Computed values

compound & space group & lab value & method & volume [Å³ per atom] \\
\hline
chalcopyrite LiGaTe2 & I-42d & - & HSE06+D3 & 27.9 \\
CuZr$_{4}$O$_{2}$ & R-3m & - & r2SCAN & 15.6 \\
GaCu$_{2}$La$_{2}$ & Immm & - & r2SCAN & 21.9 \\
La3YO6 & R-3 & - & r2SCAN+rVV10 & 17.4 \\
TaHf$_{5}$C$_{4}$ & C2/m & - & LDA & 13.8 \\
PdLaSb$_{2}$ & P4/nmm & - & r2SCAN+rVV10 & 25.6 \\
Pd$_{4}$RbS$_{2}$ & P4$_{2}$/mnm & - & r2SCAN & 18.4 \\
GdBaCl$_{5}$ & C2/c & - & r2SCAN & 26.2 \\
Ca3TeO6 & P21/c & - & HSEsol & 12.6 \\
Ir$_{16}$Hf$_{15}$YbLa$_{8}$ & P-4m2 & - & r2SCAN & 22.5 \\
Ni$_{12}$K$_{2}$As$_{7}$ & P-6 & volume 13.72 Å³/atom (diffraction) & PBEsol & 13.8 \\
pyrite-type PtSb2 & Pa-3 & volume 22.28 Å³/atom (diffraction) & r2SCAN+rVV10 & 22.6 \\